DFT results

formula	space group	functional	volume per atom [Å³/atom]	experiment
V2Mo2O11	C2/m	r2SCAN+U	13.5	-
Bi2In2Te5	P-3m1	HSEsol	31.4	-
Al₁₇O₂₁N₃	P1	r2SCAN	9.2	-
orthorhombic Y₂TiO₅	Pnma	r2SCAN	13.4	-
bismuth cobaltite (BiCoO₃)	Pnma	r2SCAN+U	11.8	-
NaPt₆Ge₄	P6̄m2	PBEsol	16.2	-
Cs4InI5	P4	r2SCAN+rVV10	45.3	-
CaFe₆Ga₆	Immm	r2SCAN	14.4	-
La₂SnSe	R3̄m	r2SCAN+rVV10	32.0	-
Er2Ni2Al	Immm	r2SCAN	18.0	-
Al₄SbAs₃	P4̄3m	r2SCAN+rVV10	24.3	-
CsCl-type nickel monoaluminide	-	r2SCAN	11.7	volume 11.96 Å³/atom (diffraction)